{"formula": "Co5Pt2", "sg": "C2/m", "case": "(001) surface, 11.4 Å film", "xc": "r²SCAN", "workfunction [eV]": 4.53}
{"formula": "V5S4 (vanadium sulfide)", "sg": "No. 87", "xc": "GGA-PBEsol", "mean density of states in a window of roughly ±0.4 eV centred on E_F [states/eV per atom]": 0.613}
{"formula": "intermetallic Ag2Cu3Al8", "sg": "No. 65", "xc": "MACE-MPA-0 (machine-learned potential)", "remark": "without LO-TO splitting", "highest optical phonon frequency at Γ [1/cm]": 305}
{"formula": "In2TeSe", "sg": "No. 164", "case": "atomically thin sheet, 2 layers", "xc": "rev-vdW-DF2", "E_vac − E_VBM [eV]": 5.69}
{"formula": "HfNbZr2Ti4As4", "sg": "No. 38", "xc": "r²SCAN", "atomic volume [Å³ per atom]": 17.2}
{"formula": "HfZrS2Te2", "case": "Bi substituting for Te (next to 2 Hf and 1 Zr) in a sheet, 12.5% Bi", "xc": "r²SCAN", "workfunction [eV]": 5.17}
{"formula": "(10-10)-oriented intermetallic TaV2 surface", "sg": "No. 194", "case": "8.7 Å film", "xc": "BEEF-vdW", "calculated bandgap energy [eV]": 0.00, "observed": "bulk TaV2 (C14, P63/mmc): band gap 0 eV (a metal, no gap)"}
{"formula": "BaRh2Ge2 (barium rhodium germanide)", "sg": "No. 139", "case": "(101) surface plane, 3.9 Å film", "xc": "HSE06", "remark": "doubtful: it includes the strain energy of another functional's geometry", "surface energy γ [J m⁻²]": 1.23}
{"formula": "La2Te3MoO12", "sg": "Pnma", "case": "Sb substituting for Te (6-fold site), 1 in 12", "xc": "GGA-PBEsol", "substitution energy E_sub [eV]": 0.44}
{"formula": "BaSO4", "sg": "Pnma", "case": "(001) surface, 10.7 Å film", "xc": "HSE06", "calculated min. direct gap [eV]": 6.789}
{"formula": "(110)-oriented intermetallic Pd5Sn surface", "sg": "No. 67", "case": "4.5 Å film", "xc": "r2SCAN+SOC", "mean density of states in a window of roughly ±0.2 eV centred on E_F [states/eV per atom]": 0.905}
{"formula": "scheelite lanthanum orthoniobate", "xc": "GGA-PBEsol", "calculated largest energy gap near the Fermi level [eV]": 4.141, "calculated energy separation between the highest filled and lowest empty states [eV]": 4.141, "observed": "LaNbO4 (monoclinic fergusonite, C2/c): band gap 4.35 eV (powder, UV-vis diffuse reflectance)"}
{"formula": "Ba3Lu4O9 (barium lutetium oxide)", "sg": "No. 155", "xc": "r²SCAN", "E_f [eV/atom]": -3.52}
{"formula": "PtPd2Te4Se2", "sg": "No. 8", "case": "S incorporated on the Se sublattice (SSe) (next to 3 Pd), 1 in 6", "xc": "GGA-PBEsol", "substitution energy E_sub [eV]": 0.20}
{"formula": "Pb3Sn2HgTe6 (lead tin mercury telluride)", "sg": "No. 6", "case": "neutral Sn vacancy (VSn) (site 1 of 2), 24-atom cell, from the pure elements", "xc": "HSE06", "remark": "doubtful: it includes the strain energy of another functional's geometry", "E_form [eV]": 1.03}
{"formula": "intermetallic Sc4Pt2AgCu", "sg": "No. 166", "case": "neutral Sc-on-Pt antisite defect (ScPt), 32-atom cell, from the pure elements", "xc": "r²SCAN", "E_form [eV]": 3.65}
{"formula": "intermetallic Co3Cu", "case": "(11-20) slab, about 7 Å thick ({110} on the underlying cubic axes), with Pt for the outermost Cu", "xc": "r²SCAN", "mean density of states in a window of roughly ±0.2 eV centred on E_F [states/eV per atom]": 0.772, "spin polarisation near the Fermi level [%]": -55.78, "largest local spin magnetic moment μ_spin [μB]": 2.103}
{"formula": "YAlGeO5", "sg": "No. 55", "xc": "HSE06", "calculated largest energy gap near the Fermi level [eV]": 6.030, "calculated energy separation between the highest filled and lowest empty states [eV]": 6.030}
{"formula": "intermetallic In5Bi", "sg": "No. 155", "case": "neutral In-on-Bi antisite defect (InBi), 24-atom cell, In-rich", "xc": "GGA-PBEsol", "remark": "doubtful", "E_form [eV]": 0.16}
{"formula": "ZrCuGeAs", "sg": "No. 129", "xc": "PET-OMat-S (machine-learned potential)", "E_f [eV/atom]": -0.60}
{"formula": "GaAl3P2As2", "sg": "No. 35", "case": "neutral P-on-As antisite defect (PAs), 32-atom cell, from the pure elements", "xc": "OFR2", "remark": "doubtful: it includes the strain energy of another functional's geometry", "E_form [eV]": -0.20}
{"formula": "Pd6CuAg3Sb2 (palladium copper silver antimonide)", "sg": "No. 8", "xc": "GGA-PBEsol", "mass density [g cm⁻³]": 11.11, "average nearest-neighbor distance [angstrom]": 2.717, "cell parameter a [angstrom]": 8.281, "unit-cell edge length b [angstrom]": 7.591, "c [angstrom]": 6.374, "angle β between the conventional lattice vectors a and c [°]": 108.8}
{"formula": "Rh5GaS8 (rhodium gallium sulfide)", "sg": "No. 119", "case": "neutral O at an interstitial site (O_i), 28-atom cell, from the pure elements", "xc": "GGA-PBEsol", "E_form [eV]": -1.04}
{"formula": "CaZnPH", "sg": "P63mc", "xc": "r²SCAN", "calculated min. direct gap [eV]": 2.428}
{"formula": "Nb8Ge", "sg": "Fmmm", "case": "(010) surface, 9.7 Å film", "xc": "HISS", "mean density of states in a window of roughly ±0.2 eV centred on E_F [states/eV per atom]": 0.727}
{"formula": "(11-20)-oriented Ti4SnC2Se surface", "sg": "No. 187", "case": "4.8 Å film", "xc": "r²SCAN", "workfunction [eV]": 3.80}
{"formula": "YRu2Ga2B", "sg": "P4/mmm", "case": "Au substituting for Ru, 1 in 8", "xc": "WC", "mean density of states in a window of roughly ±0.4 eV centred on E_F [states/eV per atom]": 0.418}
{"formula": "intermetallic RuRh2Co2", "sg": "No. 156", "case": "Au incorporated on the Co sublattice (AuCo) (next to 9 Co and 3 Rh), 8.33% Au", "xc": "AM05", "mean density of states in a window of roughly ±0.4 eV centred on E_F [states/eV per atom]": 1.268, "spin polarisation near the Fermi level [%]": -9.77, "total magnetization of the cell [μB]": 18.07, "largest local spin magnetic moment μ_spin [μB]": 1.754}
{"formula": "(11-20)-oriented intermetallic MoRu4Co surface", "sg": "No. 187", "case": "6.7 Å film", "xc": "r2SCAN+rVV10", "magnetic moment per atom [μB/atom]": 0.61}
{"formula": "V3W3Ge2 (vanadium tungsten germanide)", "sg": "No. 155", "xc": "vdW-DF3-opt2", "remark": "doubtful: it includes the strain energy of another functional's geometry", "E_f [eV/atom]": -0.21}
{"formula": "intermetallic ZrIrPt2", "sg": "No. 123", "xc": "SG4", "mean density of states in a window of roughly ±0.4 eV centred on E_F [states/eV per atom]": 0.536}
{"formula": "Cs2SnCl3Br", "sg": "I4mm", "case": "(100) surface, 8.2 Å film", "xc": "r²SCAN", "E_vac − E_VBM [eV]": 4.75}